Simulation summary

Ba4Au3Si20 in Pm-3n, (110) face
functional: r2SCAN meta-GGA
surface formation energy: 0.92 J/m2

LaCu2In2 in P21/m, NSP calculation
functional: r2SCAN+rVV10
mass per unit volume: 7.76 g/cm3
cohesive energy E_c: 3.93 eV per atom
DOS at E_F: 0.63 per eV per atom

CaHf3N4 in P63/mmc, (10-11) face
functional: r2SCAN meta-GGA
surface formation energy: 2.02 J/m2

BaCu in P63/mmc, (0001) face
functional: r2SCAN+rVV10
vacuum work function: 2.58 eV
experimental value: BaCu (P63/mmc): work function = 2.5 eV

LaCoGe2 in Cmcm
functional: r2SCAN meta-GGA
formation energy: -0.66 eV per atom

Ba3Fe2WO9 in P63mc
functional: r2SCAN+U
bulk modulus B: 129 GPa

La3Ni4 in Cmcm
functional: r2SCAN+rVV10
bulk modulus B: 81 GPa

Mn3Co4Al in I4/mmm, (103) face
functional: r2SCAN meta-GGA
surface formation energy: 2.63 J/m2

tetragonal NaTaO3 in P4/mbm
functional: MPB, on r2SCAN with the gap of HSE06
minimum pitch between two waveguides at 633 nm: 1010 nm

Na2Sn4O9 in P-3c1
functional: r2SCAN meta-GGA
atomic volume: 12.3 Å³/atom

MgAu2O4 in I41/amd
functional: HSE06 hybrid DFT
lattice thermal conductivity along the a axis at room temperature from the Boltzmann transport equation with HSE06: 44.03 W/mK
lattice thermal conductivity along the b axis at room temperature from the Boltzmann transport equation with HSE06: 44.03 W/mK
lattice thermal conductivity along the c axis at room temperature (BTE, HSE06): 5.13 W/mK
Λ at κ_cum/κ_L = 0.5 (HSE06 phonon BTE, 300 K): 85.0 nm
directionally averaged lattice thermal conductivity κ_L of the isotopically pure crystal at room temperature from the HSE06 phonon BTE: 31.12 W/mK
relative contribution of four-phonon processes to the scattering of heat-carrying modes at room temperature, from the Boltzmann transport equation with HSE06: 9.1 %

CsCuZrS3 in Cmcm
functional: HSE06 hybrid DFT
formation energy: -1.45 eV per atom

AuTe2I in Pmma
functional: r2SCAN+rVV10
formation energy: -0.12 eV per atom

Hf3As2 in Pnma
functional: r2SCAN meta-GGA
formation energy: -1.02 eV per atom

Sr3In2P4 in Pnnm, temperature: 600, bands: hse06, carriers: electrons, doping: 19
functional: strained cells' levels (r2SCAN, without spin-orbit coupling)
electron DP constant: 2.6 eV

NaCl-type YBi
functional: r2SCAN+rVV10
mass per unit volume: 7.94 g/cm3
energy above the convex hull of competing phases: -265 meV per atom
cohesive energy E_c: 4.59 eV per atom
DOS at E_F: 0.11 per eV per atom

ZnBe3Se4 in P-43m
functional: r2SCAN meta-GGA
electronic part of the relative permittivity at the r²SCAN level: 5.78

RbPd5Sb3 in Cmcm
functional: r2SCAN meta-GGA
mass per unit volume: 8.32 g/cm3
energy above the convex hull of competing phases: -3 meV per atom
cohesive energy E_c: 3.71 eV per atom
DOS at E_F: 0.38 per eV per atom

Cs5Te3 in I4/m, (121) face
functional: r2SCAN meta-GGA
E_vac − E_VBM: 2.75 eV

La6Ir2Pt in P-31m
functional: r2SCAN meta-GGA
formation energy: -0.73 eV per atom

monoclinic wolframite ScNbO4
functional: r2SCAN, from the elastic constants
v_L (polycrystal): 7.53 km s⁻¹
transverse elastic wave velocity v_t of the polycrystalline material: 3.79 km s⁻¹
Θ_D (elastic): 552 K

Mo2As3P in Cm
functional: r2SCAN meta-GGA
net magnetization: 0.00 μB per atom

Ba4Ge2Te5Se3 in P1, (100) face
functional: r2SCAN+rVV10
surface formation energy: 0.39 J/m2

Ta3Nb2B6 in Cmmm
functional: r2SCAN meta-GGA
formation energy: -0.85 eV per atom